Simulation summary

Compound; Space group; System; experiment; Functional; Remark; Result
Ca4Ag2InGa; R-3m; -; -; PET-MAD-S 1.6 (machine-learned potential); -; formation energy from the elements -0.41 eV atom⁻¹
ZrPdIn2; Cmcm; -; -; HSE06 hybrid DFT; doubtful: it includes the strain energy of another functional's geometry; formation energy from the elements -0.54 eV atom⁻¹
post-perovskite MgSiO3(1 1 0); -; 10.3 Å slab; -; r2SCAN+rVV10; -; surface energy γ 1.87 J/m²
Cd3Hg2Se4Te; P1; silver dopant on a mercury site (next to 2 Se and 2 Te), substituted fraction x = 1/6; -; HSE06 hybrid DFT; -; "computed widest band gap in the vicinity of the Fermi level 0.454 eV; computed energy gap between occupied and unoccupied states 0.000 eV"
Zr6Sn2O; P4/mnc; neutral tin monovacancy, 36-site supercell, all Δμ = 0 relative to the elemental phases; -; rev-vdW-DF2; doubtful: it includes the strain energy of another functional's geometry; formation energy 3.68 eV
SnI2O6F2; P2_1; neutral iodine monovacancy (site 2 of 2), 44-atom simulation cell; undoped SnI2O6F2 (P21): band gap = 4.08 eV; HSE06+D3(BJ); doubtful; computed widest band gap in the vicinity of the Fermi level 3.211 eV
Na2CdBrCl3; Amm2; -; -; HSE06 hybrid DFT; doubtful: it includes the strain energy of another functional's geometry; ΔH_mix relative to Na2CdBr4 (Cmmm) and Na2CdCl4 (Cmmm) -3.201 meV atom⁻¹
pyrite-type GeN2; Pa-3; cadmium dopant on a germanium site, substituted fraction x = 1/8; -; MS2; doubtful: it includes the strain energy of another functional's geometry; substitution energy 4.11 eV